MgTi (space group P4/nmm), (101) surface, 10.9 Å film; r2SCAN; calculated Eg: 0.00 eV
lutetium scandium oxide LuScO3 (space group P6_3/mmc), (11-20) facet, 5.3 Å thick layer; HSE06; calculated direct gap Eg,dir: 3.881 eV
Ba3Sc2Bi4 (space group C2/m); HISS; calculated direct gap Eg,dir: 0.891 eV
K2OsO2Cl4(101) surface (space group I4/mmm), 21.7 Å thick layer; HISS (remark: doubtful: the cells may differ in a second way, such as a distortion that only some of them made, so their differences needn't come from the stated change); calculated Eg: 4.17 eV
rock salt InAs (space group Fm-3m), Hg at the In position (HgIn), site fraction 1/16; HSE06 (remark: doubtful: this method may have relaxed the cell to another structure than the given one); mean density of states in a window of roughly ±0.4 eV centred on EF: 0.405 states/eV per atom
Ti-Ta-W compound TiTa2W5 (space group I4/mmm), Mn at the Ti position (MnTi), site fraction 1/4; BEEF-vdW; mean density of states in a window of roughly ±0.4 eV centred on EF: 0.729 states/eV per atom
Hf8B3C5 (space group I4/mmm); PBEsol; cell volume per atom: 12.7 Å³ per atom
ordered Cd0.75Zn0.25S0.25Te0.75 (space group Amm2), neutral Zn-on-S antisite (ZnS), 32-atom supercell, referenced to the pure elements; SOGGA (remark: doubtful: it includes the strain energy of another functional's geometry); formation enthalpy: 3.00 eV
barium palladium tin antimonide BaPd2SnSb (space group P4/nmm), (100) facet, 9.3 Å thick layer; HSE06; mean density of states in a window of roughly ±0.2 eV centred on EF: 0.534 states/eV per atom
Ga6N3P2As (space group Pm); r2SCAN; unit-cell parameter a: 6.156 Å; lattice parameter b: 3.547 Å; length of lattice vector c: 8.604 Å
KAuTe2 (space group P4/mbm), (100) surface, 4.0 Å film; LDA; ionization potential: 5.14 eV
MgHgTe2 (space group I-42d), (110) surface, 9.1 Å film; HISS; ionization potential: 6.11 eV
potassium silver fluoride K3Ag5F8 (space group Amm2); PET-MAD-S 1.6 (machine-learned potential); cell volume per atom: 15.9 Å³ per atom
GaAl2BN4 (space group I-4), (100) surface, 4.2 Å film; HSE06; calculated direct gap Eg,dir: 2.615 eV
FeBi2O6 (space group P42/mnm); r2SCAN; unit-cell parameter a: 4.871 Å; length of lattice vector c: 9.887 Å
NbAsO5 (space group P4/n), Ta at the Nb position (TaNb), site fraction 1/8; HISS (remark: doubtful: the cell isn't fully relaxed); calculated widest gap in the density of states around EF: 6.236 eV; calculated occupied-unoccupied gap: 6.236 eV
CrCuAl (space group P4/nmm), (101) surface, 8.3 Å film; HSE06; WF: 3.93 eV
magnesium hafnium tin oxide Mg4HfSnO8 (space group F-43m), Bi at the Sn position (BiSn), site fraction 1/4; r2SCAN; substitution energy E_sub: 2.63 eV
Ti-W-Ir compound Ti3WIr2 (space group P4/mmm), (110) facet, 8.8 Å thick layer; rev-vdW-DF2; WF: 4.62 eV
ordered Zr0.8Ti0.2In (space group P4/mmm), neutral In-on-Ti antisite (InTi), 40-atom simulation cell; SOGGA; mean density of states in a window of roughly ±0.4 eV centred on EF: 0.685 states/eV per atom
Pd-Cu-Sn compound PdCuSn (space group I4/mmm); PET-MAD-S 1.6 (machine-learned potential); cell volume per atom: 16.8 Å³ per atom
hexagonal CrSi2; HISS; calculated widest gap in the density of states around EF: 1.835 eV; calculated occupied-unoccupied gap: 1.835 eV [observed: band gap = 0.35 eV]
CrSb3S8 (space group R-3m); r2SCAN (remark: doubtful: it includes the strain energy of another functional's geometry); formation energy: -0.39 eV/atom
gamma′-Cu3Al, Mg at the Al position (MgAl), site fraction 1/8; r2SCAN; mean density of states in a window of roughly ±0.4 eV centred on EF: 0.295 states/eV per atom
Ag-Au-Sn compound AgAuSn (space group F-43m); mBEEF; mean density of states in a window of roughly ±0.2 eV centred on EF: 0.366 states/eV per atom; average band velocity magnitude at EF: 11.23 10⁵ m/s
Pd-In compound Pd3In7 (space group Im-3m), Pt at the Pd position (PtPd), site fraction 1/12; BEEF-vdW (remark: doubtful: it includes the strain energy of another functional's geometry); substitution energy E_sub: -0.11 eV
TiMo3Se2Te6 (space group P3m1), S at the Te position (STe) (site 1 of 6), site fraction 1/18; rVV10; substitution energy E_sub: -1.06 eV
lanthanum yttrium selenide La4YSe5 (space group I4/mmm); PET-OMAD-S (machine-learned potential); cell volume per atom: 26.5 Å³ per atom
pilsenite (Bi4Te3), I at the Te position (ITe) (6-fold site), site fraction 1/12; TM; calculated occupied-unoccupied gap: 0.000 eV
iron fluoride FeF2 (space group C2/m), (100) facet, 7.7 Å thick layer; HSE03 (remark: not the ground state); ionization potential: 6.96 eV
ordered In0.5Al0.5N(010) surface (space group Pna2_1), 10.0 Å thick layer; r2SCAN; CBM depth below vacuum: 4.02 eV
Ba2Mg17 (space group R-3m), Ca substituting for Ba, 1 in 4; PBEsol; mean density of states in a window of roughly ±0.4 eV centred on EF: 0.513 states/eV per atom